zircon-type GdVO₄; GGA-PBE; spin moment of Gd: 6.83 μB
Nb2C (space group Pnma); SCAN; volume: 14.0 Å³ per atom
spinel-type K₂Cd(CN)₄; LDA; bulk modulus: 21 GPa
NbI5 (space group P-1); HSE; calculated band gap: 1.72 eV [experimental value: NbI5 (phase not stated): band gap 1.0 eV]
perovskite BaZrS₃ (space group #62); r²SCANh; calculated least direct gap: 1.88 eV [experimental value: band gap 1.88 eV (powder, diffuse reflectance)]
FeBr2 (space group P-3m1); BLYP (remark: it relaxed far from the starting structure); lattice constant a: 3.851 Å; lattice constant c: 10.868 Å [experimental value: a = 3.75 Å (CdI2 type)]
Ge-I; HSE; calculated band gap: 0.72 eV
rock-salt KCl; revTPSS; calculated band gap: 5.49 eV [experimental value: band gap 8.5 eV]